zinc hafnium tin oxide (Zn2HfSnO6) (P2_1/c), -1.5% (010) biaxial strain
functional: GGA-PBEsol
remark: doubtful
hole mass (harmonic mean over directions): 1.524 m_e

magnesium zirconium trioxide (Cm)
functional: r2SCAN meta-GGA
volume: 12 Å³ per atom

HfGeSi2O8 (P3m1)
functional: GGA-PBEsol
hole mass (harmonic mean over directions): 2.000 m_e

ordered In0.75Ga0.25Se0.5S0.5 (P3m1)
functional: HSE06@PBE
calculated smallest direct gap: 1.244 eV

lithium silver chloride (LiAgCl2) (R3m)
functional: GGA-PBEsol
formation energy: -1.1 eV per atom

yttrium scandium nitride (YScN2) (C2/m), -0.8% axial strain in the [100] direction
functional: GGA-PBEsol
remark: without LO-TO splitting
highest zone-center phonon frequency: 610 cm⁻¹

Ta-Ga compound TaGa3 (I4/mmm), -1% (001) biaxial strain
functional: PET-OMAD-S (machine-learned potential)
volume: 15 Å³ per atom
expt.: unstrained TaGa3 (I4/mmm): volume = 16.05 Å³/atom (diffraction)

AlPO4 (P21)
functional: DFT-LDA
volume: 13 Å³ per atom
expt.: AlPO4 (P3121): volume = 12.86 Å³/atom (diffraction)

Fe-Co-Ni compound FeCoNi2 (R3m), pressurized to 3 GPa
functional: GGA-PBEsol
net magnetic moment: 1.4 μB per atom

ordered Hf0.5Zr0.5Se2, two-dimensional (2D) nanosheet, both in-plane lattice constants changed by +1%
functional: HSE06@PBE
ionization potential: 6.0 eV

lead bismuth tantalum oxide (Pb2BiTaO6) (Amm2), -0.5% (001) biaxial strain
functional: GGA-PBEsol
lattice constant a: 8.026 Å
lattice constant b: 6.299 Å
lattice constant c: 6.575 Å
density: 8.995 g/cm³
mean distance to the nearest neighbour: 2.066 Å
shortest distance from Ta to its first shell of neighbours: 1.849 Å

ordered Hf0.25Zr0.75O2 (P-4m2), +2.4% axial strain in the [110] direction
functional: r2SCAN meta-GGA
calculated band gap: 4.4 eV

rock-salt strontium monoxide (Fm-3m)
functional: PBE+D3
remark: doubtful; without LO-TO splitting
highest zone-center phonon frequency: 204 cm⁻¹
expt.: highest zone-centre phonon = 224 cm⁻¹

yttrium monoaluminate (Imma)
functional: MACE-MPA-0 (machine-learned potential)
lowest optical phonon at the zone centre (negative if imaginary): 91.13 cm⁻¹

C (Fd-3m), -3% biaxial strain in the (001) plane
functional: LDA (VWN)
mean electron effective mass: 0.40 electron masses
expt.: unstrained C (diamond, Fd-3m): electron mass = 0.386 m_e (single crystal, conductivity, time-resolved cyclotron resonance)

CdZnSSe (Pmm2), +1.6% uniaxial strain along [001]
functional: PET-MAD-S 1.6 (machine-learned potential)
lowest optical phonon at the zone centre (negative if imaginary): 61.71 cm⁻¹